First-principles data

When Ta2O5 (Pmm2) is calculated with r²SCAN, the mean atomic volume is 12.5 Å^3/atom. Experiment gives Ta2O5 (Pmmm) a volume of 12.73 Å³/atom (diffraction).